Formula; Space group; System; Theory; Remark; top zone-centre optical mode [1/cm]; expt.
Ga2TaAsO8; Cmmm; -; r2SCAN+D3(BJ); without LO-TO splitting; 885; -
ordered Ba0.5Sr0.5Pb2Te3; C2/m, monoclinic; -; DFT (r2SCAN); without LO-TO splitting; 143; -
W2SO5; P4mm; +1.5% biaxial strain in the (110) plane; DFT-PBEsol; "doubtful: it relaxed to a cell whose proportions differ from the given one's by over 8%; without LO-TO splitting"; 1024; -
PS2; C2; -; MACE-MPA-0+D3(BJ) (machine-learned potential); without LO-TO splitting; 452; -
Au-In-Ga compound AuInGa2; P4/mmm, tetragonal; -; DFT (r2SCAN); without LO-TO splitting; 134; -
Cr-Ni compound Cr2Ni; Fd-3m, cubic; fixed Cr2Ir cell; DFT-PBEsol; without LO-TO splitting; 293; -
Mn-Mo compound Mn3Mo; Immm, orthorhombic; -; DFT (r2SCAN); "doubtful; without LO-TO splitting"; 257; -
TaReS2Se2; P3m1, trigonal; -; HSE06+D3(BJ); without LO-TO splitting; 406; -
In2Si4O11; P-1; -; HSE06+D3(BJ); without LO-TO splitting; 1088; -
W-Rh-Cu compound W2RhCu; I4/mmm, tetragonal; -; DFT-PBEsol; without LO-TO splitting; 222; -
Heusler TiCo2Al; -; under uniaxial strain of +2% in the [110] direction; DFT (r2SCAN); without LO-TO splitting; 354; -
cadmium boride (Cd2B); P-3m1, trigonal; -; SevenNet-0 (machine-learned potential); "doubtful: it relaxed to a cell whose proportions differ from the given one's by over 8%; without LO-TO splitting"; 689; -
MgCd2STe2; Cm, monoclinic; -; DFT-PBEsol; without LO-TO splitting; 336; -
Pt-Cu-Zn compound Pt2CuZn; Pmmm, orthorhombic; -; MACE-MPA-0 (machine-learned potential); without LO-TO splitting; 191; -
nickel tin fluoride (NiSnF6); R-3, rhombohedral; under 10 GPa pressure; hybrid DFT (HSE06); without LO-TO splitting; 649; -
Pd-In compound Pd3In; Pm-3m, cubic; -; rev-vdW-DF2; without LO-TO splitting; 198; -
ordered Sn0.5Ge0.5Se0.5Te0.5; Pmn2_1, orthorhombic; -; DFT (LDA); without LO-TO splitting; 175; -
potassium hexafluoroarsenate (KAsF6); R-3, rhombohedral; +3% strain along [0001], no Poisson relaxation; DFT (r2SCAN); without LO-TO splitting; 676; unstrained KAsF6 (R-3): highest zone-centre phonon 703 cm⁻¹ (powder, infrared absorption)
barium aluminum silver germanide (BaAl2AgGe); I4mm, tetragonal; -; PET-MAD-S 1.6 (machine-learned potential); without LO-TO splitting; 277; -
HfSSe; P3m1, trigonal; under 1.5 GPa pressure; rVV10; without LO-TO splitting; 317; -
barium strontium platinum germanide (BaSrPtGe); R3m, rhombohedral; -; MACE-MPA-0 (machine-learned potential); without LO-TO splitting; 149; -
ordered HgS0.75Te0.25; P-4m2, tetragonal; -; PET-OMat-S (machine-learned potential); without LO-TO splitting; 233; -
CdSiP2; I-42d; at 0.5 GPa; DFT-PBEsol; without LO-TO splitting; 481; -
epsilon-Ag3Sn; -; -; PET-MAD-S 1.6 (machine-learned potential); without LO-TO splitting; 151; -